Simulation summary

Within GW (G0W0@r²SCAN), monoclinic CuInMo₂O₈ (space group C2/c, No. 15) is found to have a calculated band gap E_g of 0.71 eV.
Within G0W0@r²SCAN, plus r²SCAN's shift by spin-orbit coupling, barite-type BaCrO₄ (geometry optimized with r2SCAN) is found to have a calculated band gap E_g of 5.07 eV. As measured, it has a band gap of 2.63 eV.
Within HSE06, cubic Cu₃Co₄ZrO₁₂ (space group Im-3, No. 204) is found to have a calculated band gap E_g of 0.74 eV.
Within GW (G0W0@HSE06), tetragonal ordered CuIn₀.₅Ga₀.₅Se₂ (space group I-42m, No. 121) is found to have a calculated band gap E_g of 1.13 eV.
Li2IrO3 (space group C2/c) was studied in r2SCAN, where its calculated band gap E_g equals 0.62 eV. Experimentally, Li2IrO3 (C2/m) has a band gap of 0.34 eV (optical conductivity onset).
trigonal K₃AgZn₂F₉ (space group P-3m1, No. 164) was studied in HSE06, where its calculated band gap E_g equals 1.23 eV.
Cs3Co2Cl8 (space group R-3m) was studied in HSE06, where its calculated band gap E_g equals 0.49 eV.
MgInRhO4 (space group P4122) was studied in GW (G0W0@r²SCAN), where its calculated band gap E_g equals 2.57 eV.
cubic CaAlF₆ (space group Fm-3m, No. 225) was studied in HSE06, where its calculated band gap E_g equals 0.77 eV.
spinel FeV₂O₄ was studied in r²SCANh, where its calculated band gap E_g equals 1.17 eV.
Within HSE06, Rb5UO6 (space group C2/m) is found to have a calculated band gap E_g of 1.02 eV.
Within HSE06, rhombohedral Li₃Pu₃TaS₈ (space group R-3m, No. 166) is found to have a calculated band gap E_g of 0.38 eV.
Within HSE06, orthorhombic PdRhO₃ (space group Cmmm, No. 65) is found to have a calculated band gap E_g of 0.16 eV.
Within HSE06, LaCeAg2O2Se2 (space group P4mm) is found to have a calculated band gap E_g of 2.00 eV.
Within GW (G0W0@HSE06), tetragonal Ag₃AsSe₄ (space group I-42m, No. 121) is found to have a calculated band gap E_g of 0.94 eV.
rhombohedral CaCr₃(BO₃)₄ (space group R32, No. 155) was studied in HSE06, where its calculated band gap E_g equals 0.33 eV.
orthorhombic Pb₄V₂O₄(Se₂O₅)(SeO₃)₄ (space group Fdd2, No. 43) (geometry optimized with r2SCAN) was studied in G0W0@r²SCAN, where its calculated band gap E_g equals 4.16 eV.
Within HSE06, monoclinic YVO₃ (space group P2₁/c, No. 14) is found to have a calculated band gap E_g of 2.80 eV. In experiments on YVO3 (orthorhombic perovskite, G-type spin and C-type orbital order, Pnma), the band gap is 1.5 eV (single crystal, 10 K, reflectivity with Kramers-Kronig analysis).
Within G0W0@HSE06, DyNiSb (space group F-43m) (on the r2SCAN structure) (remark: 4f levels left out) is found to have a calculated band gap E_g of 0.67 eV. Measurements on it find a band gap of 0.13 eV (quoted experiment).
Ac3NiAl2O9 (space group P-3m1) was studied in HSE06, where its calculated band gap E_g equals 0.69 eV.
monoclinic Na₂MnPa₂Se₆ (space group C2/m, No. 12) was studied in HSE06, where its calculated band gap E_g equals 2.03 eV.
tetragonal Sr₂MgIrO₆ (space group I4/m, No. 87) was studied in r2SCAN, where its calculated band gap E_g equals 0.36 eV.
CaLa2Co (space group R3m) was studied in r2SCAN, where its calculated band gap E_g equals 0.00 eV.
Within B3LYP, wolframite-type FeWO₄ (structure optimized with r2SCAN+U) is found to have a calculated band gap E_g of 2.49 eV.
Within HSE06, YPu4O10 (space group I4/m) is found to have a calculated band gap E_g of 0.88 eV.
monoclinic CsUO₃Cl (space group P2₁/m, No. 11) was studied in GW (G0W0@r²SCAN), where its calculated band gap E_g equals 4.06 eV.
BaCuTeF (space group P4/nmm) (on the r2SCAN structure) was studied in G0W0@PBE, where its calculated band gap E_g equals 2.09 eV. Experimentally, it has a band gap of 2.3 eV (P4/nmm, 298 K, bulk).
Within GW (G0W0@r²SCAN), Cu(C4H4N2)(SCN) (space group P21) is found to have a calculated band gap E_g of 3.33 eV.
Within GW (G0W0@r²SCAN), tetragonal BaZnPF (space group P4/nmm, No. 129) is found to have a calculated band gap E_g of 1.59 eV.
monoclinic KCa₂PuBr₈ (space group P2/m, No. 10) was studied in HSE06, where its calculated band gap E_g equals 3.38 eV.
Within GW (G0W0@r²SCAN), orthorhombic CsCu₅S₃ is found to have a calculated band gap E_g of 1.19 eV. When it is measured, the band gap is 1.41 eV (UV-vis diffuse reflectance).
Within GW (G0W0@r²SCAN), monoclinic ordered AgInSe₀.₅S₁.₅ (space group C2, No. 5) is found to have a calculated band gap E_g of 1.56 eV.